First-principles data

* hexagonal Zr$_6$SiSb$_2$ [P$\bar{6}$]: r2SCAN meta-GGA computed VBM–CBM gap 0.0 eV
* tetragonal thallium chloride (TlCl) [I4$_1$/amd]: r2SCAN+rVV10 computed VBM–CBM gap 2.6 eV; vs observed: TlCl (Pm-3m): band gap 3.2 eV (single crystal, luminescence excitation spectra)
* rhombohedral zirconium indium carbide (Zr$_6$In$_2$C$_5$) [R$\bar{3}$m], no spin: r2SCAN meta-GGA computed VBM–CBM gap 0.0 eV
* Cs8PdI6 [P4/mmm]: HSE06 hybrid DFT computed VBM–CBM gap 1.2 eV
* tetragonal TlAg$_7$CuMg$_{16}$Ga$_7$S$_{32}$ [P$\bar{4}$2m]: r2SCANh computed VBM–CBM gap 2.5 eV
* luzonite-type In$_{0.75}$Ga$_{0.25}$As [P$\bar{4}$3m]: DD-r2SCANH with spin-orbit coupling computed VBM–CBM gap 0.5 eV; vs observed: In0.75Ga0.25As (alloy, F-43m): band gap 0.57 eV (13 K, photoluminescence)
* monoclinic PbTa$_2$N$_2$Cl$_6$ [C2/m]: r2SCAN+rVV10 computed VBM–CBM gap 2.6 eV
* hexagonal zinc molybdenum oxide (Zn$_2$Mo$_3$O$_8$) [P6$_3$mc]: HSE06 hybrid DFT computed VBM–CBM gap 2.9 eV; vs observed: band gap 1.75 eV (polar hexagonal A2Mo3O8 (kamiokite type), single crystal, optical transmittance)
* trigonal SnSi$_{35}$C$_{36}$ [P3m1]: HSE06+D3 computed VBM–CBM gap 3.1 eV
* rhombohedral sodium niobium molybdenum oxide (NaNb$_3$Mo$_2$O$_{14}$) [R32]: HSE06 hybrid DFT computed VBM–CBM gap 4.2 eV
* GaV(P2O7)2 [P21]: HSE06 hybrid DFT computed VBM–CBM gap 2.5 eV
* monoclinic lanthanum yttrium sulfide (La$_3$YS$_6$) [P2$_1$/m], start: r²SCAN: GW (G0W0 from r2SCAN) computed VBM–CBM gap 2.0 eV
* orthorhombic La$_2$SiC [Cmcm]: HSE06 hybrid DFT computed VBM–CBM gap 0.0 eV
* orthorhombic K-Mg-Bi compound KMgBi [Pnma]: HSE06 hybrid DFT computed VBM–CBM gap 0.7 eV; vs observed: KMgBi (P4/nmm): band gap 0.02 eV (single crystal, 5.2 K, scanning tunnelling spectroscopy)
* Na2Zn11S12 [P42/nmc]: HSE06 hybrid DFT computed VBM–CBM gap 3.2 eV
* In2Al3P5 [Cmc21]: evGW0 computed VBM–CBM gap 2.8 eV
* monoclinic lithium magnesium aluminum oxide (Li$_9$Mg$_6$AlO$_{12}$) [P2/m]: HSE06 hybrid DFT computed VBM–CBM gap 6.6 eV
* tetragonal KNa$_2$PO$_4$ [I$\bar{4}$2m]: HSE06 hybrid DFT computed VBM–CBM gap 6.2 eV
* orthorhombic zinc palladium tin oxide (Zn$_{15}$PdSn$_8$O$_{32}$) [Cmm2]: r2SCANh computed VBM–CBM gap 1.9 eV
* tetragonal zinc beryllium oxide (ZnBeO$_2$) [I$\bar{4}$2d]: r2SCAN meta-GGA computed VBM–CBM gap 3.4 eV
* LaSmGaAlO6 [Pc]: r2SCAN meta-GGA (remark: 4f levels left out) computed VBM–CBM gap 5.1 eV
* tetragonal lithium thiogallate (LiGaS$_2$) [I$\bar{4}$2d]: G0W0 with spin-orbit coupling computed VBM–CBM gap 4.9 eV; vs observed: LiGaS2 (Pna21): band gap 4.15 eV
* monoclinic Cu$_2$B$_2$O$_3$I$_2$ [C2]: HSE06 hybrid DFT computed VBM–CBM gap 3.2 eV
* CuIrTe2 [Pnnm]: r2SCAN+rVV10 computed VBM–CBM gap 0.0 eV